First-principles data

According to MACE-MPA-0 (machine-learned potential), LiNi₃Cu₃Ga (Amm2) has a G_VRH of 45.94 GPa, a VRH-averaged elastic modulus E of 122.3 GPa, an isotropic Poisson ratio (VRH) of 0.331, a polycrystalline longitudinal sound velocity of 4.810 km/s, a speed of sound (shear waves, polycrystal) of 2.419 km/s and a θD^el of 355.5 K.
At the PBE level, NiMn₂S₄ (Fd-3m) shows an average volume per atom of 16 Å^3/atom.
At the PBE level, rocksalt indium monotelluride (external pressure of 6 GPa) shows a density of states within about 0.2 eV of the Fermi energy of 0.430 states/eV per atom.
According to GW (G0W0@PBE), c-boron nitride (external pressure of 6 GPa) (remark: doubtful: the pseudopotential, basis or grid may have caused an error) has a theoretical energy band gap of 6.0 eV. In experiments on BN (cubic, F-43m) at ambient pressure, the band gap is 6.0 eV.
At the PBEsol level, Zn4SnSiO8 (F-43m) (+2.4% shear strain between [110] and [001]) shows a theoretical energy band gap of 1.3 eV.
According to r2SCAN, sodium sulfide (Pnma) (remark: doubtful: it includes the strain energy of another functional's geometry) has an energy relative to the Fm-3m phase of 33.81 meV atom⁻¹.
According to PBEsol, an atomically thin sheet of MgZnBr₄ has a theoretical smallest direct gap of 3.639 eV.
At the LDA level, CoCuSbP (P3m1) shows a formation energy per atom of -0.1 eV/atom.
At the Tersoff (force field) level, SiGe₇ (P-43m) (+2% (110) biaxial strain, out-of-plane dimension fixed) shows an E(ε) − E(0) of 10.46 meV atom⁻¹ and a mean in-plane stress σ∥ (positive = tensile) of 3.594 GPa.
According to PBE, an atomically thin sheet of ScTeCl (uniaxially strained in-plane by +3.6%, normal to a shortest lattice vector, remaining dimensions unchanged) has a theoretical smallest direct gap of 2.229 eV.
According to PBEsol, Y₃Si₆N₁₁ (P4bm) (external pressure of 3 GPa) has a theoretical energy band gap of 3.0 eV.
According to PBE+D3(BJ), W₄S₃Se₅ (Cm) (+3% uniaxial deformation along [010]) has an average volume per atom of 19 Å^3/atom.
According to GW (G0W0@PBEsol), Cu₂InAlO₄ (P-3m1) has a theoretical energy band gap of 1.6 eV.
At the PET-OMat-S (machine-learned potential) level, Ir₂FeSn (Fm-3m) (remark: doubtful: the cell is unstable against strain in DFT) shows an elastic stiffness c11 of 86.22 GPa, an elastic stiffness c12 of 239.7 GPa and an elastic stiffness c44 of 66.81 GPa.
At the PBE level, NbMo (Cmmm) shows a lattice parameter a of 3.228 Å, a lattice parameter b of 4.596 Å, a lattice parameter c of 4.526 Å, a theoretical density of 9.340 g/cm^3, an average nearest-neighbor distance ⟨dNN⟩ of 2.780 Å and a distance from niobium to the closest atom in its first coordination shell of 2.780 Å.
At the MACE-MPA-0 (machine-learned potential) level, Na2TaNbO6 (R3) shows a G_VRH of 39.88 GPa, a VRH-averaged elastic modulus E of 101.7 GPa, an elastic stiffness c11 of 186.5 GPa, an elastic stiffness c12 of 82.44 GPa, an elastic stiffness c13 of 24.23 GPa and an elastic stiffness c33 of 99.15 GPa.
According to PET-OMat-S (machine-learned potential), MgZn3S4 (Pm) has an average volume per atom of 21 Å^3/atom.
According to LDA, an atomically thin sheet of SnSSe has a lowest optical-branch frequency at the BZ center (negative for an imaginary mode) of 136.7 cm-1.
At the r2SCAN level, Mn₂FeSb (F-43m) shows a magnetization M of 1.9 Bohr magnetons per atom.
At the PBEsol+U level, zirconium germanate (I-4m2) shows a G_VRH of 49.40 GPa, a VRH-averaged elastic modulus E of 135.2 GPa, an elastic stiffness c11 of 297.7 GPa, an elastic stiffness c12 of 91.39 GPa and an elastic stiffness c13 of 130.2 GPa.
At the PBEsol level, MnFe₃Co₄ (Cm) (under biaxial strain of +1.6% in the (001) plane) shows an average volume per atom of 11 Å^3/atom.
According to PBEsol, VWO₅ (Amm2) (at the lattice parameters of SnWO₅) has a density of states within about 0.2 eV of the Fermi energy of 0.228 states/eV per atom, a spin polarisation near the Fermi level of 84.59 % and a max. atomic spin moment ms of 0.792 μB.
According to MACE-MPA-0 (machine-learned potential), Zr₂GeSiO₈ (I-4) (-1.2% uniaxial deformation along [001]) has an average volume per atom of 11 Å^3/atom.
At the PBEsol level, L12 LaSn3 (Pm-3m) shows a G_VRH of 27.42 GPa, a VRH-averaged elastic modulus E of 70.34 GPa, an elastic stiffness c11 of 78.17 GPa, an elastic stiffness c12 of 41.84 GPa, an elastic stiffness c44 of 36.13 GPa and an isotropic Poisson ratio (VRH) of 0.283. Measurements on LaSn3 (Pm-3m) find a Young's modulus of 64 GPa (nanoindentation), a C11 of 70.5 GPa (295 K, inelastic neutron scattering), a C12 of 42 GPa (295 K, inelastic neutron scattering) and a C44 of 33.5 GPa (295 K, inelastic neutron scattering).
According to PET-OMat-S (machine-learned potential), FeNi₃ZnAl₃ (P4mm) has a formation energy per atom of -0.5 eV/atom.
At the PBEsol level, Lu₄Ag₂LiCuS₈ (Cm) (under biaxial strain of -1.5% in the (001) plane) shows a theoretical smallest direct gap of 1.788 eV.
According to PBEsol, rocksalt strontium sulfide (remark: without LO-TO splitting) has a highest Γ-point phonon frequency of 185 cm-1. Experimentally, SrS (Fm-3m) has a zone-centre TO phonon of 185 cm⁻¹.
According to PBE, Ge₃Si (R3m) (under biaxial strain of -1% in the (10-10) plane) (remark: doubtful: the gap is so narrow that the bands may be inverted) has an electron effective mass of 0.04 m_e.
At the rSCAN level, simple cubic bismuth (Pm-3m) shows a density of states within about 0.2 eV of the Fermi energy of 0.541 states/eV per atom.
According to PBE, Sn₃Ge (P-4m2) (under biaxial strain of -2.4% in the (001) plane) (remark: without LO-TO splitting) has a highest Γ-point phonon frequency of 206 cm-1.
At the LDA+SOC level, SnPb₅Si₂ (P3m1) shows a density of states within about 0.2 eV of the Fermi energy of 0.263 states/eV per atom.
At the PBEsol level, Nb₄Ga₃Al (Pmmm) shows a formation energy per atom of -0.3 eV/atom.